Computed values

Within r2SCAN, monoclinic As1 B1 F6 in P21/c, #14 is found to have a mean atomic volume of 14.9 Å³ per atom. Within r2SCAN, Co3IrO6 in Ia-3 (remark: the magnetic order is undecided) is found to have a largest site-resolved magnetic moment of 2.06 μB, a magnetization of 0.00 T, a Fermi-level spin polarization magnitude of 0.00 % and a FM stabilisation energy against the most favourable competing order of -4.7 meV per magnetic atom. trigonal Cd1 Te1 in P-3m1, #164 was studied in HSE06 with spin-orbit coupling, where its offset of the lowest direct bandgap above the fundamental bandgap (HSE06 hybrid functional with spin–orbit interaction) equals 0.05 eV and its spin–orbit lowering of the HSE06 gap E_g equals 0.26 eV. A (0001)-oriented surface of rhombohedral Ba4 O12 Tc3 in R-3m, #166 was studied in PBEsol, where its specific surface energy equals 0.47 J/m2. trigonal Ca1 F6 Zn2 in P-31m, #162 was studied in AFQMC on cohesion (against r2SCAN), where its AFQMC correction to the cohesive energy equals -0.07 eV atom⁻¹. Within r2SCAN, monoclinic Al1 Ga2 Ho4 Si2 in C2/m, #12 is found to have a mean atomic volume of 21.4 Å³ per atom. monoclinic Ca2 Mo1 Nb1 O6 in P21/c, #14 was studied in r2SCAN, where its net magnetization equals 0.00 μB/atom. Within HSE06, monoclinic Cs1 Na7 S20 in Pm, #6 is found to have a computed electronic band gap of 2.78 eV. A (1 1 0)-oriented surface of tetragonal C4 Lu1 Mn4 in I4/m, #87 was studied in r2SCAN, where its specific surface energy equals 2.16 J/m2. Measurements on Fe2 O4 Si1 (Pnma) find a Young's modulus of 141 GPa (296 K, from the bulk modulus and Poisson's ratio measured by Chung). Measurements on Fe2 O4 Si1 (fayalite (olivine), Pnma) find a shear modulus of 50.7 GPa (single crystal, 298 K, isotropic average). Within r2SCAN+U, tetragonal Fe2 O4 Si1 in I-42d, #122 is found to have a shear modulus of 25 GPa and a Young's modulus E of 69 GPa. Within r2SCAN, orthorhombic Pt5 Ti3 in Ibam, #72 is found to have a density ρ of 15.10 g/cm^3, an energy of cohesion of 6.33 eV atom⁻¹ and a total DOS at the Fermi energy of 0.567 per eV per atom. monoclinic Cl6 Ge1 In1 Rb1 in P21, #4 was studied in r2SCAN, where its density ρ equals 2.74 g/cm^3, its ΔE vs. competing phases equals 37 meV atom⁻¹ and its energy of cohesion equals 3.07 eV atom⁻¹. A (0 0 1)-oriented surface of orthorhombic Pd3 Se1 in Cmcm, #63 was studied in r2SCAN, where its specific surface energy equals 0.80 J/m2. orthorhombic N4 Ti2 Zr1 in Pnma, #62 was studied in r2SCAN, where its density ρ equals 5.44 g/cm^3, its ΔE vs. competing phases equals 49 meV atom⁻¹ and its energy of cohesion equals 6.58 eV atom⁻¹. A (1 1 1)-oriented surface of cubic Au1 Cs2 I1 in Fm-3m, #225 was studied in r2SCAN, where its specific surface energy equals 0.18 J/m2. Within r2SCAN, a (1 1 1)-oriented surface of tetragonal Fe1 Ni2 Pt2 in P4/m, #83 is found to have a vacuum work function of 4.71 eV.